Calculated properties

| Compound | Space group | System | Theory | Remark | Result | experiment |
|---|---|---|---|---|---|---|
| SrClI | Pnma | - | GLLB-SC | - | computed minimum direct band gap 6.469 eV | - |
| SnSi7 | Cm | +1.6% (001) biaxial strain | GW (G0W0@HSE06) | - | computed minimum direct band gap 1.195 eV | - |
| Na2YBiO4 | P2/m | - | GW (G0W0@LDA) | - | computed minimum direct band gap 3.686 eV | - |
| AgIn2AsS2 | I-4m2 | 2 GPa | r2SCAN | - | computed minimum direct band gap 0.317 eV | - |
| HgBe3S2Se2 | Pmm2 | +0.8% (001) biaxial strain | LAK | - | computed minimum direct band gap 1.962 eV | - |
| SnZrCl6 | R-3 | - | DD-r2SCANH | - | computed minimum direct band gap 4.216 eV | - |
| Ca5S4Se | I4/mmm | - | PBEsol | - | computed minimum direct band gap 2.095 eV | - |
| half-Heusler ZrRhBi | - | +2% (001) biaxial strain | PBEsol | - | computed minimum direct band gap 0.931 eV | - |
| monoclinic AgCNS | - | 8 GPa | HSE06 | - | computed minimum direct band gap 3.171 eV | - |
| MgTl2SiTe4 | I-42m | ε = +3% along [100], all other strain components zero | r2SCAN | - | computed minimum direct band gap 1.079 eV | - |
| LiBaSb | P4/nmm | - | PBEsol | doubtful: the gap is so narrow that the bands may be crossed or inverted | computed minimum direct band gap 0.149 eV | - |
| SrCaMgAsSb | Cmc2_1 | - | HSE06 | - | computed minimum direct band gap 1.735 eV | - |
| RbKNa2Se2 | P4mm | - | r2SCAN | - | computed minimum direct band gap 2.631 eV | - |
| MgHfSiO5 | Cc | - | optB88-vdW | - | computed minimum direct band gap 4.603 eV | - |
| Zn2SnSiO6 | R3 | - | PBEsol | - | computed minimum direct band gap 2.479 eV | - |
| ZnSiN2 | R-3m | [11-20] axis strained uniaxially by +0.5% | HSE06 | - | computed minimum direct band gap 4.274 eV | - |
| LiNbO3-type LiTaO3 | - | [0001] axis strained uniaxially by -3% | HSE06 | - | computed minimum direct band gap 4.989 eV | unstrained LiTaO3 (R3c): smallest direct gap 4.9 eV (298 K) |
| zincblende AlSb | - | 3 GPa | MS-PBEl | - | computed minimum direct band gap 2.302 eV | AlSb (F-43m) at ambient pressure: smallest direct gap 2.22 eV |
| HgZnS2 | Pna2_1 | +2% (001) biaxial strain | DD-r2SCANH | - | computed minimum direct band gap 1.932 eV | - |
| In4TeSeS2 | R3m | - | HSE06+D3(BJ) | - | computed minimum direct band gap 0.937 eV; reciprocal of the direction-averaged inverse hole effective mass 0.378 m_e; polycrystalline shear modulus in the Voigt-Reuss-Hill approximation 18.05 GPa; aggregate Young's modulus Y (VRH) 45.93 GPa; single-crystal elastic constant C11 76.11 GPa; single-crystal elastic constant C12 25.39 GPa | - |
| Li2LaAlO4 | I-42m | - | LDA | - | computed minimum direct band gap 4.906 eV | - |
| trirutile-type MgTa2O6 | - | - | HSE06 | - | computed minimum direct band gap 4.495 eV | optical gap 4.28 eV (at an unstated temperature, from the absorption edge in transmission, on a single crystal) |
| In3AlP4 | I-42m | -2.4% biaxial strain parallel to (100), zero out-of-plane strain | PBEsol | - | computed minimum direct band gap 1.399 eV | In3AlP4 (alloy, P63mc): band gap 2.05 eV (nanostructure, 300 K, cathodoluminescence) |
| delafossite ScCuO2 | R-3m | +1.5% biaxial strain parallel to (11-20), zero out-of-plane strain | HSE06 | - | computed minimum direct band gap 3.710 eV; total energy per atom referenced to zero strain 6.957 meV/atom; ⟨σ_∥⟩ (tension positive) 5.613 GPa | unstrained ScCuO2 (3-layer polytype, R-3m): optical gap 3.88 eV (powder, UV-vis absorption spectra) |